Simulation summary

Compound, Symmetry, Case, Theory, Remark, Result, observed
LaAgGa2Al, I-4m2, -, HSE, doubtful: it includes the strain energy of another functional's geometry, energy of formation -0.59 eV/atom, -
C12H12O4, C2/m, at 4.5 GPa, LDA, -, calculated smallest direct gap 4.045 eV, -
α-ferric oxide, -, [11-20]–[0001] shear strain: +2.25%, HSE, -, calculated band gap 2.21 eV, "Fe2O3 (R-3c): optical gap 2.15 eV (roughly, at room temperature, from the reflectance spectrum, on a powder)"
VTaS4, P-1, -, r²SCAN, -, density 5.405 g/cm³; mean distance to the nearest neighbour 2.289 Å; lattice constant a 7.995 Å; lattice constant b 8.005 Å; lattice constant c 8.817 Å, -
Ti2CoPt2CuAl2, P-4m2, [001]–[100] shear strain: +3%, GGA-PBEsol, not the ground state, density of states within about 0.2 eV of the Fermi level 0.557 states/eV per atom; spin polarisation near the Fermi level -14.52 %; largest spin moment on one atom 1.368 μB; energy relative to the unstrained cell 4.183 meV/atom; shear stress 3.183 GPa, -
CuInOTe, P4/nmm, -, SCAN, -, density of states within about 0.2 eV of the Fermi level 0.324 states/eV per atom, -
ScMnBr5, C2/c, -, HSE, -, energy of formation -1.65 eV/atom, -
CrPt4, P-1, biaxially strained by -1.2% in the (100) plane, GGA-PBEsol, -, net moment 0.00 μB/atom, -
YGa, Cmcm, +1% strain applied along the [100] axis, HSE12s, -, volume 24.3 Å³/atom, unstrained YGa (Cmcm): volume 23.79 Å³/atom (diffraction)
NaLiMgZrSe4, P2/m, -0.5% strain applied along the [100] axis, GGA-PBEsol, -, "hole mass (harmonic mean over directions) 0.408 m_e; energy relative to the unstrained cell 0.140 meV/atom; uniaxial stress, positive in tension -0.391 GPa", -
Pt5Pd, P4/mmm, -, EAM (force field), -, bulk modulus 276 GPa, -
SnTiBr6, Fm-3m, -, HSE, -, calculated band gap 2.22 eV, -
W5As4, I4/m, -, AM05, -, density of states within about 0.2 eV of the Fermi level 0.400 states/eV per atom, -
V4GaSi, P4/mmm, -, r²SCAN, -, calculated band gap 0.00 eV, -
Ni5AgIn9, P31m, biaxially strained by +1% in the (0001) plane, SOGGA, -, density of states within about 0.4 eV of the Fermi level 0.326 states/eV per atom, -
In2AlP3, Imm2, -, AM05, -, hole mass (harmonic mean over directions) 0.238 m_e, -